Relaxed structures from a DFT study of Pd on Ge's site in GeO2 (P3121)

They can include metastable forms and reference structures, such as a clean host or a free molecule. Learned potentials proposed many of the starting structures, and made any amorphous part.

A periodic cell (23 Ge, 48 O and 1 Pd atoms, charge +1, net moment 3 μB), relaxed in DD-RSH-CAM with forces of up to 0.11 eV/Å left:
72
Lattice="-4.9875 -8.6387 0 -9.9751 0 0 0 0 -11.3487" pbc="T T T"
Ge -1.182 -2.047 -11.344
Ge -6.103 -1.835 -11.305
O -9.265 -4.84 -10.808
O -4.266 -4.799 -10.763
O -1.722 -0.521 -10.788
O -6.542 -0.228 -10.806
O -13.993 -7.583 -10.546
O -8.627 -7.357 -9.984
O -11.281 -3.157 -10.025
O -6.238 -2.952 -9.994
Ge -10.254 -4.413 -9.477
Ge -5.263 -4.253 -9.453
Ge -2.651 -0.006 -9.445
Pd -12.595 -8.203 -9.347
O -11.154 -5.754 -8.858
O -6.225 -5.561 -8.906
O -3.659 -1.267 -8.888
O -8.846 -1.121 -8.688
O -9.229 -3.846 -8.204
O -6.617 -8.167 -8.139
O -4.252 -3.835 -8.136
O -11.404 -8.351 -7.937
Ge -6.055 -6.649 -7.581
Ge -3.617 -2.349 -7.565
Ge -10.916 -6.756 -7.449
Ge -8.643 -2.456 -7.442
O -4.377 -6.839 -7.172
O -9.282 -6.795 -6.989
O -7.019 -2.634 -6.998
O -2.025 -2.64 -6.991
O -11.886 -6.127 -6.177
O -6.832 -6.077 -6.159
O -9.531 -1.778 -6.164
O -4.512 -1.721 -6.241
Ge -13.533 -6.305 -5.726
Ge -6.108 -1.963 -5.682
Ge -8.448 -6.233 -5.595
Ge -1.18 -2.017 -5.633
O -4.176 -4.815 -5.14
O -9.096 -4.727 -5.088
O -6.763 -0.49 -5.12
O -1.796 -0.506 -5.134
O -13.744 -7.42 -4.44
O -6.166 -3.044 -4.358
O -8.674 -7.341 -4.306
O -11.182 -3.085 -4.298
Ge -5.199 -4.35 -3.833
Ge -10.116 -4.314 -3.755
Ge -7.753 -0.016 -3.796
Ge -2.757 -0.047 -3.788
O -6.326 -5.561 -3.355
O -11.108 -5.614 -3.248
O -8.758 -1.263 -3.186
O -3.762 -1.319 -3.243
O -11.784 -8.152 -2.459
O -6.764 -8.201 -2.463
O -9.168 -3.854 -2.401
O -4.278 -3.903 -2.438
Ge -6.236 -6.64 -2.028
Ge -11.099 -6.686 -1.915
Ge -3.662 -2.388 -1.899
Ge -8.618 -2.329 -1.841
O -4.56 -6.74 -1.64
O -2.047 -2.622 -1.364
O -9.531 -6.976 -1.302
O -7.004 -2.44 -1.289
O -7.027 -6.061 -0.617
O -12.044 -6.024 -0.612
O -9.525 -1.81 -0.474
O -4.487 -1.762 -0.526
Ge -3.733 -6.138 -0.296
Ge -8.61 -6.327 -0.004

A periodic cell (23 Ge, 48 O and 1 Pd atoms, net moment 2 μB), relaxed in DD-RSH-CAM with forces of up to 0.11 eV/Å left:
72
Lattice="-4.9875 -8.6387 0 -9.9751 0 0 0 0 -11.3487" pbc="T T T"
Ge -11.105 -2.001 -11.341
O -6.536 -0.299 -10.948
O -4.259 -4.851 -10.771
O -9.27 -4.811 -10.8
O -1.72 -0.485 -10.809
O -13.96 -7.641 -10.306
O -6.178 -2.953 -10.056
O -8.677 -7.371 -10.031
O -11.256 -3.089 -10.015
Ge -7.667 -8.633 -9.471
Ge -10.24 -4.355 -9.458
Ge -5.24 -4.281 -9.482
Pd -7.662 -0.079 -9.464
O -11.203 -5.659 -8.881
O -6.277 -5.523 -8.91
O -3.665 -1.284 -8.929
O -8.978 -0.963 -8.487
O -9.24 -3.796 -8.175
O -11.41 -8.375 -8.078
O -6.743 -8.126 -8.117
O -4.269 -3.83 -8.137
Ge -11.033 -6.761 -7.563
Ge -6.136 -6.616 -7.587
Ge -3.638 -2.338 -7.581
Ge -8.699 -2.34 -7.457
O -4.504 -6.822 -7.098
O -9.41 -6.828 -7.035
O -7.052 -2.574 -7.041
O -2.051 -2.599 -6.979
O -4.544 -1.702 -6.266
O -11.966 -6.191 -6.236
O -6.967 -6.023 -6.197
O -9.529 -1.921 -6.023
Ge -13.596 -6.311 -5.718
Ge -8.579 -6.239 -5.655
Ge -6.144 -1.96 -5.714
Ge -1.207 -2.026 -5.596
O -9.239 -4.761 -5.097
O -4.178 -4.793 -5.146
O -6.797 -0.491 -5.131
O -1.754 -0.479 -5.116
O -13.754 -7.396 -4.394
O -6.183 -3.045 -4.386
O -8.714 -7.347 -4.35
O -11.299 -3.1 -4.26
Ge -7.722 -8.624 -3.796
Ge -5.185 -4.321 -3.835
Ge -7.76 -0.009 -3.792
Ge -10.209 -4.324 -3.743
O -6.253 -5.553 -3.302
O -3.704 -1.292 -3.266
O -11.197 -5.609 -3.198
O -8.769 -1.249 -3.171
O -11.75 -8.179 -2.476
O -6.769 -8.142 -2.456
O -4.217 -3.869 -2.486
O -9.197 -3.854 -2.435
Ge -6.171 -6.618 -1.957
Ge -11.142 -6.698 -1.873
Ge -8.603 -2.351 -1.863
Ge -3.564 -2.382 -1.948
O -4.539 -6.795 -1.492
O -1.957 -2.588 -1.385
O -6.967 -2.521 -1.373
O -9.532 -6.931 -1.337
O -7.043 -6.021 -0.6
O -4.418 -1.773 -0.587
O -12.043 -6.094 -0.537
O -9.461 -1.83 -0.464
Ge -3.699 -6.345 -0.064
Ge -6.038 -1.897 -0.067
Ge -8.633 -6.298 -0.018

A periodic cell (23 Ge, 48 O and 1 Pd atoms, charge -1, net moment 1 μB), relaxed in DD-RSH-CAM with forces of up to 0.13 eV/Å left:
72
Lattice="-4.9875 -8.6387 0 -9.9751 0 0 0 0 -11.3487" pbc="T T T"
Ge -13.641 -6.362 -11.303
Ge -11.021 -2.034 -11.304
O -6.447 -0.224 -11.026
O -4.286 -4.819 -10.801
O -1.63 -0.512 -10.786
O -9.191 -4.811 -10.719
O -13.881 -7.524 -10.103
O -8.635 -7.415 -10.085
O -6.151 -2.866 -10.088
O -11.221 -3.144 -10.011
Pd -7.74 -0.408 -9.592
Ge -5.253 -4.23 -9.517
Ge -2.63 -0.009 -9.484
Ge -10.228 -4.412 -9.4
O -11.206 -5.736 -8.935
O -6.306 -5.455 -8.92
O -3.605 -1.305 -8.946
O -9.125 -1.061 -8.451
O -4.284 -3.81 -8.153
O -11.555 -8.474 -8.104
O -6.778 -8.077 -8.111
O -9.315 -3.877 -8.049
Ge -11.134 -6.897 -7.647
Ge -6.187 -6.558 -7.601
Ge -3.646 -2.33 -7.578
Ge -8.776 -2.356 -7.416
O -4.592 -6.807 -7.051
O -9.512 -6.907 -7.047
O -7.119 -2.619 -7.001
O -2.081 -2.602 -6.923
O -12.008 -6.209 -6.31
O -4.585 -1.676 -6.299
O -7.08 -5.972 -6.246
O -9.54 -1.992 -5.915
Ge -13.608 -6.301 -5.734
Ge -8.687 -6.247 -5.707
Ge -6.181 -1.948 -5.734
Ge -1.226 -2.023 -5.549
O -4.163 -4.766 -5.168
O -9.335 -4.781 -5.1
O -6.812 -0.481 -5.121
O -1.752 -0.453 -5.111
O -13.744 -7.359 -4.378
O -8.723 -7.324 -4.359
O -6.14 -3.008 -4.376
O -11.339 -3.075 -4.193
Ge -12.739 -8.611 -3.778
Ge -7.705 -8.571 -3.791
Ge -5.132 -4.28 -3.836
Ge -10.229 -4.302 -3.712
O -6.173 -5.518 -3.268
O -3.652 -1.256 -3.24
O -11.217 -5.566 -3.136
O -8.757 -1.196 -3.116
O -11.707 -8.149 -2.49
O -6.738 -8.087 -2.463
O -4.112 -3.851 -2.521
O -9.153 -3.822 -2.454
Ge -3.464 -2.376 -1.951
Ge -6.096 -6.589 -1.928
Ge -8.532 -2.338 -1.852
Ge -11.146 -6.676 -1.822
O -4.49 -6.824 -1.415
O -1.853 -2.57 -1.382
O -6.887 -2.502 -1.405
O -9.509 -6.858 -1.348
O -7.012 -5.989 -0.601
O -4.314 -1.801 -0.584
O -12.035 -6.049 -0.504
O -9.366 -1.859 -0.412
Ge -5.958 -1.797 -0.112
Ge -8.597 -6.283 -0.013

A periodic cell (23 Ge, 48 O and 1 Pd atoms, charge -2), relaxed in DD-RSH-CAM with forces of up to 0.16 eV/Å left:
72
Lattice="-4.9875 -8.6387 0 -9.9751 0 0 0 0 -11.3487" pbc="T T T"
Ge -8.631 -6.301 -11.344
Ge -11.131 -2.058 -11.321
O -6.338 -0.068 -11
O -4.29 -4.916 -10.757
O -9.269 -4.822 -10.77
O -1.765 -0.539 -10.824
O -14.095 -7.849 -10.595
O -6.148 -2.881 -10.08
O -8.606 -7.346 -9.996
O -11.291 -3.154 -10.005
Pd -12.648 -8.621 -9.463
Ge -7.623 -8.632 -9.453
Ge -5.255 -4.234 -9.522
Ge -10.222 -4.367 -9.399
O -6.319 -5.451 -8.91
O -3.586 -1.294 -8.893
O -11.129 -5.695 -8.81
O -4.279 -3.816 -8.156
O -9.222 -3.681 -8.199
O -9.039 -0.735 -8.246
O -6.722 -8.081 -8.107
O -11.255 -8.541 -8.008
Ge -10.984 -6.936 -7.584
Ge -6.124 -6.558 -7.607
Ge -3.619 -2.355 -7.559
Ge -8.705 -2.18 -7.485
O -4.489 -6.703 -7.139
O -9.347 -6.809 -7.036
O -7.074 -2.595 -7.034
O -2.049 -2.672 -6.929
O -11.909 -6.281 -6.243
O -6.929 -6.009 -6.178
O -4.511 -1.727 -6.234
O -9.49 -2.061 -5.935
Ge -13.54 -6.33 -5.753
Ge -6.148 -1.944 -5.762
Ge -8.545 -6.251 -5.649
Ge -11.139 -2.121 -5.558
O -4.106 -4.82 -5.12
O -1.727 -0.57 -5.086
O -6.77 -0.499 -5.092
O -9.212 -4.81 -5.026
O -13.773 -7.438 -4.448
O -8.67 -7.397 -4.372
O -6.15 -3.04 -4.429
O -11.291 -3.178 -4.206
Ge -5.181 -4.328 -3.871
Ge -7.777 -0.022 -3.791
Ge -2.706 -0.031 -3.791
Ge -10.176 -4.377 -3.672
O -6.314 -5.522 -3.363
O -3.697 -1.299 -3.222
O -11.149 -5.66 -3.119
O -8.788 -1.252 -3.149
O -11.781 -8.189 -2.469
O -6.736 -8.13 -2.478
O -4.244 -3.875 -2.505
O -9.12 -3.86 -2.416
Ge -6.18 -6.577 -2.006
Ge -3.584 -2.415 -1.916
Ge -11.173 -6.752 -1.771
Ge -8.574 -2.337 -1.823
O -4.529 -6.616 -1.63
O -1.969 -2.642 -1.38
O -9.531 -6.944 -1.307
O -6.948 -2.405 -1.317
O -7.059 -6.019 -0.635
O -12.106 -6.057 -0.526
O -9.502 -1.9 -0.457
O -4.393 -1.815 -0.55
Ge -3.768 -6.442 -0.072
Ge -6.031 -1.686 -0.007

A periodic cell (23 Ge, 48 O and 1 Pd atoms, charge -3, net moment 1 μB), relaxed in DD-RSH-CAM with forces of up to 0.11 eV/Å left:
72
Lattice="-4.9875 -8.6387 0 -9.9751 0 0 0 0 -11.3487" pbc="T T T"
Ge -11.052 -1.938 -11.347
Ge -13.593 -6.367 -11.237
Ge -6.138 -1.782 -11.237
O -4.254 -4.787 -10.874
O -1.757 -0.435 -10.873
O -9.216 -4.729 -10.82
O -6.566 -0.275 -10.664
O -8.656 -7.318 -10.051
O -11.168 -3.011 -10.03
O -6.192 -3.029 -10.027
O -13.772 -7.294 -9.861
Ge -7.688 -8.626 -9.515
Ge -5.184 -4.305 -9.525
Ge -10.137 -4.251 -9.417
O -8.816 -1.533 -9.085
O -11.224 -5.48 -8.962
O -6.207 -5.55 -8.915
O -3.681 -1.264 -8.944
Pd -12.623 -8.556 -8.822
O -6.707 -8.167 -8.192
O -4.184 -3.854 -8.199
O -9.143 -3.944 -8.085
Ge -11.318 -6.792 -7.816
Ge -6.148 -6.656 -7.607
Ge -8.379 -2.389 -7.632
Ge -3.629 -2.346 -7.599
O -6.92 -1.192 -7.548
O -9.678 -6.973 -7.152
O -4.59 -6.903 -6.952
O -2.025 -2.567 -7.039
O -7.254 -3.228 -6.506
O -7.14 -6.183 -6.298
O -12.042 -6.06 -6.349
O -4.561 -1.805 -6.287
O -9.447 -1.696 -6.345
Ge -6.265 -1.93 -5.898
Ge -8.781 -6.365 -5.832
Ge -11.009 -1.952 -5.771
Ge -3.622 -6.244 -5.689
O -9.315 -4.888 -5.157
O -4.244 -4.739 -5.156
O -1.704 -0.476 -5.171
O -6.673 -0.406 -5.119
O -8.767 -7.436 -4.468
O -11.117 -3.001 -4.393
O -13.642 -7.296 -4.322
O -6.04 -2.77 -4.28
Ge -7.676 -8.607 -3.86
Ge -12.634 -8.6 -3.817
Ge -10.167 -4.298 -3.807
Ge -5.18 -4.146 -3.829
O -8.661 -1.227 -3.261
O -11.204 -5.508 -3.171
O -6.156 -5.44 -3.225
O -3.629 -1.214 -3.172
O -6.689 -8.03 -2.572
O -11.7 -8.121 -2.451
O -9.13 -3.809 -2.517
O -4.135 -3.812 -2.496
Ge -11.135 -6.623 -1.856
Ge -6.061 -6.567 -1.932
Ge -8.547 -2.298 -1.922
Ge -3.607 -2.317 -1.853
O -9.502 -6.824 -1.363
O -4.502 -6.884 -1.311
O -1.996 -2.564 -1.318
O -6.984 -2.466 -1.269
O -9.514 -1.665 -0.663
O -7.01 -6.011 -0.604
O -12.023 -6.034 -0.532
O -4.507 -1.735 -0.526
Ge -8.608 -6.224 -0.023

A periodic cell (23 Ge, 48 O and 1 Pd atoms, charge -4), relaxed in DD-RSH-CAM with forces of up to 0.23 eV/Å left:
72
Lattice="-4.9875 -8.6387 0 -9.9751 0 0 0 0 -11.3487" pbc="T T T"
Ge -8.495 -6.425 -11.272
Ge -3.737 -6.258 -11.161
Ge -10.941 -1.851 -11.171
O -2.061 -0.486 -11.236
O -4.351 -4.633 -10.913
O -9.172 -4.932 -10.762
O -11.271 -3.301 -10.231
O -6.151 -2.616 -10.139
O -8.237 -7.33 -9.87
O -4.164 -7.109 -9.8
Ge -5.258 -3.999 -9.601
O -10.48 -0.947 -9.554
Ge -10.201 -4.402 -9.487
Ge -2.119 -0.037 -9.503
O -11.185 -5.657 -8.852
O -6.329 -5.175 -8.922
O -3.28 -1.191 -8.862
Pd -8.72 -0.258 -8.887
O -9.218 -3.766 -8.233
O -4.245 -3.659 -8.249
O -11.914 -8.331 -8.124
O -6.644 -7.894 -7.992
Ge -11.231 -6.885 -7.639
Ge -6.187 -6.313 -7.639
Ge -3.494 -2.268 -7.586
Ge -8.588 -2.228 -7.642
O -9.6 -7.011 -7.035
O -4.604 -6.505 -7.004
O -7.002 -2.747 -7.012
O -2.042 -2.814 -6.843
O -7.168 -5.821 -6.295
O -4.504 -1.652 -6.319
O -11.974 -6.163 -6.222
O -9.414 -2.146 -6.058
Ge -6.105 -1.989 -5.787
Ge -8.707 -6.348 -5.74
Ge -3.601 -6.221 -5.67
Ge -11.017 -2.292 -5.54
O -6.846 -0.538 -5.245
O -1.575 -0.709 -5.11
O -4.036 -4.689 -5.041
O -9.426 -5.021 -4.949
O -8.553 -7.516 -4.486
O -13.752 -7.405 -4.422
O -6.026 -2.948 -4.349
O -11.239 -3.296 -4.155
Ge -2.543 -0.077 -3.851
Ge -7.752 -0.05 -3.871
Ge -5.037 -4.201 -3.737
Ge -10.265 -4.584 -3.495
O -6.055 -5.487 -3.25
O -8.77 -1.281 -3.231
O -3.519 -1.306 -3.191
O -11.134 -5.822 -2.761
O -11.629 -8.294 -2.663
O -6.527 -8.094 -2.617
O -9.071 -3.91 -2.44
O -4.019 -3.825 -2.429
Ge -6.026 -6.609 -1.938
Ge -8.564 -2.37 -1.897
Ge -3.316 -2.364 -1.83
O -6.908 -2.499 -1.457
Ge -11.165 -7.167 -1.413
O -4.468 -6.846 -1.301
O -1.709 -2.572 -1.35
O -9.446 -7.11 -1.173
O -7.012 -5.989 -0.694
O -4.351 -1.815 -0.598
O -9.327 -1.786 -0.488
O -12.087 -6.14 -0.358
O -11.414 -8.628 -0.168
Ge -6.011 -1.628 -0.237

A periodic cell (23 Ge, 48 O and 1 Pd atoms), relaxed in DD-RSH-CAM with forces of up to 0.23 eV/Å left:
72
Lattice="-4.9875 -8.6387 0 -9.9751 0 0 0 0 -11.3487" pbc="T T T"
Ge -11.134 -2.042 -11.294
Ge -6.245 -1.892 -11.275
O -4.281 -4.546 -10.938
O -9.168 -4.787 -10.8
O -6.973 -0.35 -10.839
O -1.647 -0.503 -10.715
O -8.69 -7.389 -10.051
O -11.171 -3.127 -9.961
O -13.481 -6.832 -9.9
O -6.186 -2.924 -9.919
Pd -13.135 -8.623 -9.458
Ge -5.176 -4.243 -9.498
Ge -2.703 -0.002 -9.458
Ge -10.147 -4.404 -9.44
O -11.13 -5.741 -9.014
O -6.175 -5.539 -8.971
O -8.537 -1.777 -9.024
O -3.705 -1.265 -8.891
O -6.684 -8.134 -8.165
O -11.922 -8.307 -8.096
O -4.19 -3.858 -8.143
O -9.246 -4.095 -8.005
Ge -11.201 -6.762 -7.652
Ge -6.144 -6.601 -7.621
Ge -3.621 -2.351 -7.56
Ge -8.553 -2.59 -7.524
O -9.628 -7.068 -7.011
O -4.569 -6.884 -7.012
O -2.01 -2.564 -7.026
O -6.972 -2.775 -6.896
O -12.049 -6.063 -6.328
O -7.109 -6.043 -6.329
O -9.466 -1.808 -6.277
O -4.516 -1.753 -6.221
Ge -8.692 -6.35 -5.75
Ge -3.648 -6.281 -5.69
Ge -11.073 -1.975 -5.697
Ge -6.107 -2.003 -5.635
O -9.236 -4.813 -5.21
O -4.221 -4.775 -5.1
O -6.739 -0.489 -5.133
O -1.7 -0.477 -5.122
O -13.682 -7.367 -4.359
O -8.662 -7.371 -4.366
O -11.175 -3.05 -4.36
O -6.166 -3.009 -4.246
Ge -10.171 -4.339 -3.853
Ge -7.701 -0.006 -3.79
Ge -2.675 0 -3.785
Ge -5.176 -4.31 -3.744
O -11.133 -5.666 -3.365
O -6.158 -5.611 -3.227
O -8.702 -1.28 -3.228
O -3.7 -1.243 -3.198
O -6.673 -8.177 -2.454
O -9.22 -3.878 -2.495
O -11.739 -8.159 -2.439
O -4.248 -3.815 -2.39
Ge -11.097 -6.644 -1.956
Ge -6.072 -6.677 -1.883
Ge -8.648 -2.374 -1.902
Ge -3.728 -2.279 -1.824
O -9.512 -6.903 -1.357
O -4.475 -6.856 -1.281
O -7.072 -2.587 -1.266
O -2.149 -2.571 -1.23
O -11.97 -5.835 -0.723
O -6.998 -6.082 -0.567
O -9.566 -1.782 -0.576
O -4.669 -1.579 -0.559
Ge -3.559 -6.041 -0.06
Ge -8.606 -6.298 -0.029

A periodic cell (23 Ge, 48 O and 1 Pd atoms, charge +4, net moment 4 μB), relaxed in DD-RSH-CAM:
72
Lattice="-4.9875 -8.6387 0 -9.9751 0 0 0 0 -11.3487" pbc="T T T"
Ge -11.093 -2.031 -11.262
O -6.254 -0.488 -11.217
O -4.191 -4.607 -10.883
O -9.299 -4.78 -10.787
O -1.84 -0.56 -10.752
O -6.271 -3.031 -10.103
O -8.826 -7.382 -10.049
O -11.199 -3.06 -9.889
O -13.21 -8.299 -9.621
Ge -7.763 -8.593 -9.456
Ge -5.238 -4.315 -9.543
Ge -10.234 -4.387 -9.415
Pd -6.098 -0.12 -9.351
O -8.982 -0.353 -9.067
O -6.142 -5.663 -9.026
O -11.201 -5.736 -8.874
O -4.044 -1.036 -8.863
O -4.334 -3.767 -8.201
O -6.789 -8.139 -8.118
O -9.217 -4.087 -8.047
Ge -6.078 -6.653 -7.621
Ge -3.821 -2.261 -7.596
O -11.404 -8.233 -7.548
Ge -11.037 -6.444 -7.333
O -4.457 -6.85 -7.083
O -2.185 -2.409 -7.132
O -9.437 -6.802 -6.897
Ge -8.74 -3.297 -6.631
O -7.092 -2.922 -6.602
O -6.907 -5.979 -6.252
O -9.637 -1.932 -6.18
O -4.679 -1.661 -6.247
O -12.043 -5.853 -6.128
Ge -3.687 -6.245 -5.667
Ge -1.324 -1.922 -5.734
Ge -8.45 -6.275 -5.61
Ge -6.157 -1.999 -5.464
O -9.098 -4.577 -5.297
O -1.783 -0.381 -5.162
O -4.3 -4.745 -5.096
O -6.867 -0.513 -5.048
O -11.4 -3.092 -4.451
O -13.778 -7.312 -4.338
O -8.623 -7.247 -4.229
O -6.01 -2.917 -4.012
Ge -10.271 -4.231 -3.886
Ge -7.696 -8.636 -3.772
Ge -12.822 -8.607 -3.742
Ge -5.24 -4.401 -3.728
O -10.989 -5.731 -3.562
O -3.637 -1.389 -3.326
O -6.341 -5.588 -3.221
O -8.858 -1.219 -3.171
O -9.331 -3.83 -2.533
O -6.773 -8.244 -2.382
O -11.816 -8.112 -2.443
O -4.083 -4.082 -2.302
Ge -11.072 -6.622 -2.083
Ge -3.454 -2.385 -1.964
Ge -6.249 -6.698 -1.891
Ge -8.735 -2.35 -1.895
O -7.099 -2.725 -1.489
O -4.586 -6.732 -1.444
O -9.564 -6.917 -1.346
O -1.905 -2.657 -1.332
O -12.02 -5.683 -0.968
Ge -3.702 -5.369 -0.961
O -4.45 -1.935 -0.658
O -7.073 -6.06 -0.535
O -9.472 -1.804 -0.439
Ge -6.068 -2.257 -0.257
Ge -8.692 -6.267 -0.021

A periodic cell (23 Ge, 48 O and 1 Pd atoms, charge +1, net moment 3 μB), relaxed in DD-RSH-CAM with forces of up to 0.16 eV/Å left:
72
Lattice="-4.9875 -8.6387 0 -9.9751 0 0 0 0 -11.3487" pbc="T T T"
O -6.389 -0.235 -10.875
O -9.243 -4.808 -10.81
O -1.719 -0.494 -10.803
O -4.237 -4.889 -10.72
O -13.976 -7.734 -10.525
O -6.17 -2.94 -10.058
O -8.655 -7.353 -9.992
O -11.268 -3.109 -10.048
Ge -7.65 -8.634 -9.458
Ge -10.211 -4.329 -9.483
Ge -5.253 -4.263 -9.465
Pd -7.642 -0.06 -9.489
O -11.132 -5.672 -8.872
O -6.277 -5.517 -8.901
O -3.678 -1.25 -8.886
O -8.937 -0.888 -8.448
O -9.23 -3.747 -8.197
O -6.692 -8.13 -8.124
O -4.25 -3.828 -8.144
O -11.304 -8.397 -7.975
Ge -6.115 -6.614 -7.583
Ge -3.618 -2.345 -7.565
Ge -10.923 -6.638 -7.482
Ge -8.688 -2.314 -7.439
O -4.463 -6.812 -7.135
O -9.32 -6.802 -6.989
O -2.029 -2.625 -6.98
O -7.039 -2.534 -7.046
O -11.958 -6.224 -6.211
O -6.891 -6.026 -6.161
O -4.523 -1.723 -6.243
O -9.525 -1.884 -6.021
Ge -13.609 -6.315 -5.715
Ge -6.124 -1.965 -5.693
Ge -8.492 -6.218 -5.585
Ge -1.201 -2.033 -5.593
O -6.781 -0.479 -5.15
O -4.185 -4.798 -5.145
O -9.201 -4.745 -5.087
O -1.783 -0.494 -5.13
O -13.755 -7.407 -4.404
O -6.188 -3.049 -4.37
O -8.688 -7.34 -4.307
O -11.273 -3.101 -4.255
Ge -5.202 -4.339 -3.833
Ge -7.75 -0.013 -3.805
Ge -2.751 -0.032 -3.793
Ge -10.169 -4.304 -3.724
O -6.3 -5.566 -3.331
O -3.737 -1.33 -3.278
O -11.145 -5.61 -3.207
O -8.752 -1.256 -3.187
O -11.751 -8.177 -2.477
O -6.779 -8.192 -2.453
O -4.238 -3.913 -2.465
O -9.164 -3.844 -2.409
Ge -6.223 -6.644 -2
Ge -3.576 -2.413 -1.954
Ge -11.1 -6.707 -1.895
Ge -8.588 -2.326 -1.853
O -4.563 -6.806 -1.575
O -1.958 -2.606 -1.411
O -9.511 -6.952 -1.316
O -6.959 -2.45 -1.34
O -12.036 -6.094 -0.571
O -7.019 -6.055 -0.596
O -4.383 -1.804 -0.568
O -9.476 -1.788 -0.473
Ge -3.713 -6.252 -0.222
Ge -8.612 -6.308 -0.001
Ge -11.121 -2.007 -0.02
Ge -6.005 -1.848 -0.044

A periodic cell (24 Ge and 48 O atoms), relaxed in DD-RSH-CAM with forces of up to 0.18 eV/Å left:
72
Lattice="-4.9875 -8.6387 0 -9.9751 0 0 0 0 -11.3487" pbc="T T T"
O -9.244 -4.757 -10.827
O -4.273 -4.762 -10.828
O -6.74 -0.435 -10.818
O -1.77 -0.44 -10.822
O -13.669 -7.322 -10.015
O -8.708 -7.325 -10.011
O -11.201 -3.007 -10.015
O -6.213 -3.001 -10.011
Ge -12.679 -8.609 -9.466
Ge -7.706 -8.604 -9.469
Ge -10.196 -4.287 -9.474
Ge -5.211 -4.288 -9.47
O -11.192 -5.566 -8.919
O -6.217 -5.554 -8.909
O -8.692 -1.243 -8.908
O -3.719 -1.236 -8.902
O -4.21 -3.831 -8.151
O -11.695 -8.147 -8.136
O -6.707 -8.146 -8.149
O -9.212 -3.83 -8.145
Ge -11.096 -6.642 -7.586
Ge -6.113 -6.643 -7.582
Ge -8.604 -2.331 -7.581
Ge -3.616 -2.33 -7.581
O -9.488 -6.864 -7.045
O -4.503 -6.868 -7.046
O -6.999 -2.57 -7.029
O -2.006 -2.558 -7.041
O -11.985 -6.051 -6.239
O -6.997 -6.065 -6.227
O -4.505 -1.753 -6.228
O -9.49 -1.734 -6.233
Ge -13.595 -6.28 -5.694
Ge -8.61 -6.28 -5.688
Ge -11.098 -1.962 -5.693
Ge -6.115 -1.973 -5.685
O -9.204 -4.774 -5.129
O -4.218 -4.781 -5.123
O -6.711 -0.467 -5.126
O -1.74 -0.463 -5.141
O -13.694 -7.375 -4.373
O -8.711 -7.369 -4.362
O -6.213 -3.053 -4.355
O -11.191 -3.04 -4.359
Ge -10.193 -4.316 -3.801
Ge -5.207 -4.322 -3.796
Ge -7.706 -0.004 -3.803
Ge -2.719 -0.001 -3.806
O -11.186 -5.609 -3.273
O -8.705 -1.283 -3.256
O -3.717 -1.279 -3.257
O -6.198 -5.604 -3.243
O -6.741 -8.175 -2.463
O -4.246 -3.847 -2.452
O -11.75 -8.163 -2.449
O -9.243 -3.851 -2.446
Ge -11.131 -6.658 -1.913
Ge -6.137 -6.674 -1.9
Ge -8.635 -2.343 -1.905
Ge -3.643 -2.341 -1.909
O -9.537 -6.901 -1.337
O -4.542 -6.922 -1.324
O -7.034 -2.57 -1.341
O -2.043 -2.573 -1.345
O -12.028 -6.01 -0.598
O -7.038 -6.05 -0.579
O -9.525 -1.718 -0.574
O -4.537 -1.717 -0.582
Ge -8.64 -6.268 -0.017
Ge -3.646 -6.266 -0.018
Ge -6.138 -1.945 -0.015
Ge -1.155 -1.945 -0.016

A periodic cell (23 Ge, 48 O and 1 Pd atoms, charge +4, net moment 2 μB), relaxed in HSE06 with forces of up to 0.21 eV/Å left:
72
Lattice="-4.9875 -8.6387 0 -9.9751 0 0 0 0 -11.3487" pbc="T T T"
Ge -11.069 -2.003 -11.28
O -6.353 -0.404 -11.17
O -4.212 -4.531 -10.87
O -9.32 -4.751 -10.817
O -1.787 -0.476 -10.809
O -8.896 -7.413 -10.009
O -6.278 -2.92 -10.02
O -11.244 -3.014 -9.869
O -13.316 -8.29 -9.609
Ge -7.734 -8.611 -9.462
Ge -5.279 -4.286 -9.511
Ge -10.275 -4.376 -9.421
Pd -5.999 -0.041 -9.421
O -6.226 -5.656 -9.052
O -9.062 -0.446 -9.129
O -11.249 -5.764 -8.916
O -3.991 -1.126 -8.912
O -6.778 -8.172 -8.087
O -9.216 -4.117 -8.055
O -4.338 -3.849 -8.125
O -11.399 -8.272 -7.705
Ge -6.08 -6.645 -7.622
Ge -3.779 -2.312 -7.578
Ge -11.043 -6.499 -7.357
O -4.427 -6.854 -7.128
O -2.119 -2.486 -7.131
O -9.404 -6.827 -6.936
Ge -8.715 -3.272 -6.658
O -7.041 -2.912 -6.692
O -6.873 -5.948 -6.217
O -9.581 -1.868 -6.183
O -4.611 -1.617 -6.229
O -12.007 -5.88 -6.102
Ge -3.689 -6.243 -5.674
Ge -1.289 -1.906 -5.722
Ge -8.451 -6.267 -5.611
Ge -6.14 -1.968 -5.505
O -9.091 -4.558 -5.284
O -1.769 -0.334 -5.195
O -4.292 -4.705 -5.12
O -6.874 -0.452 -5.128
O -11.394 -3.057 -4.397
O -13.843 -7.309 -4.317
O -8.664 -7.233 -4.205
O -6.069 -2.897 -4.027
Ge -12.847 -8.625 -3.77
Ge -7.703 -8.632 -3.779
Ge -10.271 -4.239 -3.849
Ge -5.264 -4.388 -3.738
O -11.058 -5.737 -3.547
O -3.674 -1.396 -3.361
O -6.373 -5.591 -3.21
O -8.87 -1.293 -3.23
O -9.297 -3.909 -2.471
O -6.76 -8.289 -2.362
O -11.839 -8.175 -2.423
O -4.089 -4.081 -2.296
Ge -11.097 -6.658 -2.06
Ge -3.455 -2.372 -1.962
Ge -6.25 -6.716 -1.866
Ge -8.692 -2.382 -1.892
O -7.03 -2.753 -1.484
O -9.559 -6.991 -1.35
O -4.568 -6.777 -1.397
O -1.875 -2.675 -1.357
O -12.004 -5.712 -0.878
Ge -3.706 -5.373 -0.919
O -4.416 -1.838 -0.631
O -7.068 -6.075 -0.479
O -9.415 -1.791 -0.421
Ge -6.057 -2.173 -0.221
Ge -8.72 -6.276 -0.01
